Computed values

Calculations on LaCo2B2 (space group I4/mmm) (-3% (001) biaxial strain) with BEEF-vdW yield a near-Fermi-level density of states (DOS, window half-width ≈ 0.2 eV) of 0.492 states/eV per atom, a direction-averaged Drude plasma frequency of 3.811 eV, a basal-plane Drude plasma energy ħω_p of 3.579 eV, an intraband plasma energy for polarisation parallel to the c axis of 4.238 eV, a direction-averaged resistivity scaling figure of merit (ρ_0λ) of 13.38 10⁻¹⁶ Ω m² and a ρλ figure of merit for basal-plane transport of 14.66 10⁻¹⁶ Ω m².
Calculations on SnCSi (space group Imm2) (-1.2% (001) biaxial strain) with PBEsol yield a near-Fermi-level density of states (DOS, window half-width ≈ 0.2 eV) of 0.212 states/eV per atom, a strain energy E_s of 2.633 meV per atom and a mean in-plane normal stress in the tension-positive convention of -1.757 GPa.
With PBEsol+SOC, we obtain for CoGe2I6 (space group C2/m) a total magnetic moment per atom of 0.33 Bohr magnetons per atom.
With mBEEF, we obtain for CsVOBr4 (space group C2) (remark: doubtful) a reciprocal of the direction-averaged inverse hole effective mass of 3.775 m_e.
With HSE06, we obtain for BiAlPAs (space group P-4m2) (fixed TlAlPAs cell) a lowest zone-center optical phonon frequency (negative if imaginary) of -106.5 cm⁻¹.
With r2SCAN, we obtain for MgAl2Se4 (space group P-42m) (remark: without LO-TO splitting) a highest Γ-point phonon frequency of 418 cm⁻¹.
Calculations on BaGa3In (space group I4mm) (fixed BaGa3Al cell) with HSE06 yield a theoretical VBM–CBM gap of 0.00 eV.
Calculations on Ni2HfGe2 (space group I4/mmm) with SCAN yield a ΔH_f of -0.54 eV atom⁻¹.
With HSE06, we obtain for Na2H2ClF3 (space group Pm) (+1.5% (001) biaxial strain) (remark: without LO-TO splitting) a highest Γ-point phonon frequency of 2496 cm⁻¹.
Calculations on Cs2KAc3Te6 (space group C2/m) with r2SCAN+D3(BJ)-ATM yield a reciprocal of the direction-averaged inverse hole effective mass of 0.534 m_e.
Calculations on Mg3Pt2Au (space group P4/mmm) (-1.5% (110) biaxial strain) with HSE06 (remark: without LO-TO splitting) yield a highest Γ-point phonon frequency of 327 cm⁻¹.
Calculations on LuH2Br (space group R-3m) with HSE06+D3(BJ) (remark: without LO-TO splitting) yield a highest Γ-point phonon frequency of 1348 cm⁻¹.
Calculations on Ca3Al2GaSi2NbO14 (space group C2) with PBEsol (remark: doubtful) yield an electron effective mass m* of 1.95 m_e.
With r2SCAN, we obtain for Rb2YbCl4 (space group I4/mmm) (remark: without LO-TO splitting) a highest Γ-point phonon frequency of 264 cm⁻¹.
Calculations on AlN (space group Fm-3m) (-3% biaxial strain in the (110) plane) with B1WC yield a theoretical VBM–CBM gap of 5.36 eV. Measurements on unstrained AlN (P63mc) find a band gap of 6.0 eV (direct).
With SCAN0, we obtain for wurtzite-stannite Cu2CdSiSe4 (strained +2.25% in shear between [100] and [001]) a theoretical VBM–CBM gap of 2.44 eV.
With vdW-DF3-opt1, we obtain for PbSi4C (space group Imm2) a ΔH_f of 0.48 eV atom⁻¹.
With PBEsol, we obtain for K2ZnZrS4 (space group P2/m) (remark: without LO-TO splitting) a highest Γ-point phonon frequency of 325 cm⁻¹.
Calculations on ScMoN3 (space group Ama2) (+3% biaxial strain in the (100) plane) with HSE06 yield a theoretical min. direct gap of 2.292 eV, a strain energy E_s of 13.46 meV per atom and a mean in-plane normal stress in the tension-positive convention of 4.979 GPa.
Calculations on Cs2SrCdCl6 (space group Fm-3m) (-0.8% (110) biaxial strain) with HSE06 yield a theoretical VBM–CBM gap of 5.61 eV.
With PBEsol, we obtain for ZnSnO3 (space group Amm2) a theoretical min. direct gap of 0.346 eV. Measurements on ZnSnO3 (R-3) find an optical gap of 3.7 eV (at an unstated temperature, by optical absorption).
With MS2, we obtain for PtCu2Al (space group P4/mmm) a cell volume per atom of 12.9 Å^3/atom.
Calculations on MgLu2O4 (space group Cmce) with optB88-vdW (remark: doubtful: it includes the strain energy of another functional's geometry) yield a ΔH_f of -3.47 eV atom⁻¹.
With PET-OMat-S (machine-learned potential), we obtain for Mg3TaNb2N6 (space group C2/m) a v_t (polycrystal) of 4.368 km s⁻¹ and a θ_D from elastic constants of 655.4 K.
Calculations on BaAg2SnS2Te2 (space group C2) with HSE06 yield a cell volume per atom of 30.5 Å^3/atom.
Calculations on Ni3In (space group Pm-3m) with HISS yield a total magnetic moment per atom of 0.33 Bohr magnetons per atom.
Calculations on CaCd2ZnTe4 (space group R3m) with AM05 yield a ΔH_f of -0.60 eV atom⁻¹.
Calculations on Cd2MnTe3 (space group P63mc) with PBEsol (remark: not the ground state) yield a C33 of 67.68 GPa, a C44 of 10.52 GPa, a maximum atom-resolved spin moment of 4.385 μ_B, a ν (Hill average) of 0.363, a v_L (polycrystal) of 3.246 km s⁻¹ and a v_t (polycrystal) of 1.506 km s⁻¹.
Calculations on Nb4Ru (space group Fmmm) with PET-OMat-S (machine-learned potential) yield an isotropic shear modulus μ (Hill approximation) of 40.32 GPa, a VRH Young's modulus of 112.9 GPa, a ν (Hill average) of 0.400, a v_L (polycrystal) of 5.185 km s⁻¹, a v_t (polycrystal) of 2.116 km s⁻¹ and a θ_D from elastic constants of 275.1 K. As measured, Nb0.8Ru0.2 (alloy, Im-3m) has a Debye temperature of 330 K.
Calculations on Mg2AuAg (space group Fm-3m) with HSEsol yield a near-Fermi-level density of states (DOS, window half-width ≈ 0.2 eV) of 0.238 states/eV per atom and a Fermi-surface average of v_F of 14.44 10⁵ m/s.
With r2SCAN, we obtain for ilmenite MgSnO3 (remark: without LO-TO splitting) a highest Γ-point phonon frequency of 640 cm⁻¹.
With r2SCAN+SOC, we obtain for AlB2-type ScB2 a cell volume per atom of 10.0 Å^3/atom. In experiments on it, the volume is 10.08 Å³/atom (diffraction).